According to r²SCAN+U, Ti2YO5 (space group Cc) has a maximal altermagnetic spin-splitting energy of 0.10 eV, an avg. altermagnetic splitting ΔE_avg of 0.033 eV and an altermagnetic (AM) stabilisation energy ΔE = min(E_non-AM) − min(EAM) of -0.1 meV per magnetic atom. According to r²SCANh, calcium dichloride (space group Fm-3m) has a V/N of 25.1 Å³/atom. As measured, CaCl2 (Pnnm) has a volume of 28.09 Å³/atom (diffraction). At the DFT-r2SCAN level, ordered FeGa1.5Al2.5 (space group P2_1) shows a ρ of 5.03 g/cc, an energy relative to competing phases of 24 meV/atom, an E_coh of 3.72 eV/atom and an electronic density of states at the Fermi level N(EF) of 0.23 per eV per atom. At the DFT-r2SCAN level, ScTi4N5 (space group R-3m) shows a ρ of 5.19 g/cc, an E_coh of 6.66 eV/atom and an electronic density of states at the Fermi level N(EF) of 0.376 per eV per atom. At the r²SCAN+rVV10 level, Sn2SbO6 (space group P2_1/c) shows a magnetic moment per atom of 0.00 Bohr magnetons per atom. According to DFT-r2SCAN, AlPbF7 (space group Imma) has a weight fraction released as F2 in the first step of 5.2 %. According to PBEsol+DMFT at 600 K with a fixed double counting, Ru3V2Si (space group P-3m1) (double counting: fixed, bands: pbesol, kelvin: 600) has a smaller of the magnetic-ion shares of the valence and conduction band edge states in DMFT, taken as 0 when no gap exists or a wide band sets it of 0.00 %. At the r²SCAN+U+rVV10 level, UMn2HgO6 (space group R3) shows a ρ of 8.13 g/cc and an energy relative to competing phases of 144 meV/atom. At the DFT-r2SCAN level, In2MgSrO5 (space group P2_1/m) shows a V/N of 12.9 Å³/atom. According to DFT-HSE06, PtCs2I4Cl2 (space group P4_2/mnm) has a calculated bandgap energy of 1.56 eV. At the DFT-r2SCAN level, Ru5Mn3Nb (space group R3) shows a ρ of 9.89 g/cc, an E_coh of 5.32 eV/atom and an electronic density of states at the Fermi level N(EF) of 0.843 per eV per atom. According to DFT-r2SCAN, SnBa2O3 (space group P6_3/mcm) has a formation energy from the elements of -2.18 eV/atom. According to a learned potential, on a structure that the potential relaxed and DFT didn't, scandium(II) oxide (space group C2/m) has a MLIP-relaxed volume (no DFT relaxation) of 12.68 Å³/atom, a MLFF formation energy E_form of the MLFF-optimised structure without DFT re-optimisation of -3.118 eV/atom and an energy relative to competing phases from a machine-learning potential, on a geometry optimized with the potential but not with DFT of 191 meV/atom. According to DFT-r2SCAN, the (201) surface plane of ZnMg3Sr2P4 (space group C2/m) has an E_surf of 0.77 J/m^2. According to DFT-r2SCAN, Ca2OSe (space group R-3m) has a magnetic moment per atom of 0.00 Bohr magnetons per atom. According to r²SCAN+rVV10, VMn2S4 (space group P4_122) has a ρ of 3.70 g/cc, an energy relative to competing phases of 28 meV/atom, an E_coh of 4.52 eV/atom and an electronic density of states at the Fermi level N(EF) of 0.40 per eV per atom. At the DFT-r2SCAN level, the (100) surface plane of Heusler Co2MnTi (space group Fm-3m) shows an E_surf of 2.74 J/m^2. According to DFT-r2SCAN, AlMo2C MAX phase has a formation energy from the elements of -0.17 eV/atom. According to DFT-r2SCAN, SnAlIn (space group P2) has a magnetic moment per atom of 0.00 Bohr magnetons per atom. At the RPBE level, Ba3TeS2 (space group Pnma) (compare: mixture) shows a V_RPBE of 38.21 Å³/atom and a formation energy computed using the RPBE functional of -1.949 eV/atom. According to DFT-r2SCAN, CaMgBe4P4 (space group I-4m2) has a formation energy from the elements of -0.65 eV/atom. According to DFT-r2SCAN, TiGe3N5 (space group R-3m) has a calculated minimum direct band gap of 1.69 eV. According to r²SCAN+rVV10, BaIn2Sb2 (space group R-3m) has a V/N of 35.3 Å³/atom. According to PBEsol+DMFT at 600 K with a fixed double counting, paramagnetic, Rh3CoSr6 (space group P6_3/mcm) (double counting: fixed, bands: pbesol, kelvin: 600) has a DMFT spectral gap in the paramagnetic state of 0.0 eV, a mass renormalisation factor within DMFT of 2.02, a Sommerfeld coefficient γ per formula unit from DMFT of 79.6 mJ/(mol K²), a largest PM-state long-lived site magnetic moment along one axis calculated with DMFT of 1.43 Bohr magnetons and a largest single-axis instantaneous local moment from dynamical mean-field theory of 1.77 Bohr magnetons.